Computed values

GGA-PBEsol predicts that ceria (ceric oxide) (-1% biaxial strain in the (001) plane) has an energy relative to the unstrained cell of 3.665 meV/atom and a mean in-plane stress, positive in tension of -4.125 GPa. GGA-PBE gives Al3GaZn6O12 [Cm, #8] (-1% uniaxial strain along [001]) a theoretical smallest direct gap of 1.454 eV. MACE-MPA-0 (machine-learned potential) gives Al2WTi [Cmmm, #65] a shear modulus (Hill average) of 45.84 GPa, a Young's modulus (Hill average) of 127.0 GPa, a Poisson's ratio (Hill average) of 0.386, a longitudinal speed of sound in a polycrystal of 5.700 km/s, a transverse speed of sound in a polycrystal of 2.458 km/s and an elastic Debye temperature of 330.7 K. WC predicts that a nanosheet of PtSe2 (platinum(IV) selenide) has an electron affinity of 4.4 eV. r²SCAN gives CrAgSeTe [R3m, #160] a magnetic moment of 0.7 μB/atom. LDA gives SnSi4C5 [R3m, #160] an electron effective mass of 0.36 m_e. GGA-PBEsol predicts that stannite CoCu2SiS4 (+1.6% biaxial strain in the (001) plane, other dimensions held) has a density of states within about 0.4 eV of the Fermi level of 0.429 states/eV per atom, a largest spin moment on one atom of 1.942 μB and an energy relative to the unstrained cell of 4.299 meV/atom. PET-OMat-S (machine-learned potential) gives Ni3Co3Ru2 [P-4m2, #115] a volume of 12 Å³/atom. LDA gives Sn3TiS4Se4 [P3m1, #156] (+0.75% biaxial strain in the (0001) plane) (remark: doubtful: the gap is so narrow that the bands may be crossed or inverted) a theoretical smallest direct gap of 0.292 eV. HSE06@PBE predicts that 4H-carborundum has a theoretical band gap of 3.2 eV. Experimentally, it has a band gap of 3.26 eV (4H, 300 K). r²SCAN predicts that NiAs-type chromium monoantimonide (at 15 GPa) has a magnetic moment of 1.4 μB/atom. GGA-PBE gives SnTiSr2O6 [P4/m, #83] (-1.5% biaxial strain in the (110) plane) an electron effective mass of 0.46 m_e. PW91 predicts that NbTa7 [Im-3m, #229] has a density of states within about 0.2 eV of the Fermi level of 1.416 states/eV per atom. GGA-PBEsol gives HgMgS2 [R3m, #160] (-3.6% biaxial strain in the (0001) plane) an energy relative to the unstrained cell of 19.03 meV/atom and a mean in-plane stress, positive in tension of -3.524 GPa. PBE+D4 predicts that Ga4Al4As7Sb [Pm] (remark: doubtful: it includes the strain energy of another functional's geometry) has a formation energy of -0.3 eV/atom. GGA-PBE predicts that Zn3CuO4 [Amm2, #38] has a formation energy of -1.1 eV/atom. GFN1-xTB (tight binding) predicts that ZrTi3O8 [P2] (at 5 GPa) has a lowest optical phonon at the zone centre (negative if imaginary) of 122.9 cm⁻¹. vdW-DF2 gives Ta2O5 [Pmmn] an energy relative to the I4/mmm structure of -147.0 meV/atom. LDA predicts that Nb5HfN6 [R32, #155] has a volume of 10 Å³/atom. PW91 predicts that wurtzite aluminium nitride [P63mc, #186] has an electron effective mass of 0.30 m_e. PET-MAD-S 1.6 (machine-learned potential) gives MoNbN2 [P-6m2, #187] a shear modulus (Hill average) of 134.7 GPa, a Young's modulus (Hill average) of 345.5 GPa, an elastic constant C11 of 421.0 GPa, an elastic constant C12 of 202.6 GPa, an elastic constant C13 of 154.5 GPa and an elastic constant C33 of 517.4 GPa. GGA-PBE gives PbF2 (plumbous fluoride) [Fm-3m, #225] (+3% shear strain between [110] and [001]) (remark: without LO-TO splitting) a highest zone-center phonon of 239 cm-1. In the lab, unstrained PbF2 (Fm-3m) shows a highest zone-centre phonon of 257 cm⁻¹ (300 K, Raman scattering). GGA-PBEsol predicts that GeSb2Se4 [I-4m2, #119] (at 6 GPa) has a volume of 23 Å³/atom. r²SCAN predicts that cubic barium metatitanate [Pm-3m, #221] has an energy relative to the Amm2 structure of 5.21 meV/atom. PET-MAD-S 1.6 (machine-learned potential) gives Ba2In2O5 (barium indium oxide) [Ima2, #46] (-0.75% uniaxial strain along [100]) a volume of 17 Å³/atom. In experiments on unstrained Ba2In2O5 (Ima2), the volume is 16.97 Å³/atom (diffraction). PBEsol0 predicts that MgNaHBr2 [Pmmm, #47] has a theoretical band gap of 5.4 eV. r²SCAN predicts that In2AsSb [P-4m2, #115] (remark: doubtful) has an elastic constant C44 of 29.87 GPa, a Poisson's ratio (Hill average) of 0.319, a Vickers hardness (empirical estimate) of 3.081 GPa, a longitudinal speed of sound in a polycrystal of 3.714 km/s, a transverse speed of sound in a polycrystal of 1.915 km/s and an elastic Debye temperature of 201.5 K. r²SCAN predicts that Mg2CrMoO8 [Amm2] has a theoretical band gap of 2.9 eV. GGA-PBE gives Ti (titanium) [Im-3m, #229] a volume of 17 Å³/atom. As measured, it has a volume of 17.68 Å³/atom (298 K, diffraction). revPBE predicts that a nanosheet of Bi2ZnTe4 has an ionization potential of 5.0 eV. GGA-PBEsol gives Tl8C4Te2SeS [R3m, #160] (+2% biaxial strain in the (11-20) plane) a lattice constant a of 4.067 Å, a lattice constant c of 87.30 Å, a density of 8.307 g/cm³, a mean distance to the nearest neighbour of 2.412 Å, a shortest distance from S to its first shell of neighbours of 2.650 Å and a longest distance from S to its first shell of neighbours of 2.886 Å. PET-OMat-S (machine-learned potential) predicts that SiNbAlC [P-3m1, #164] has a volume of 14 Å³/atom.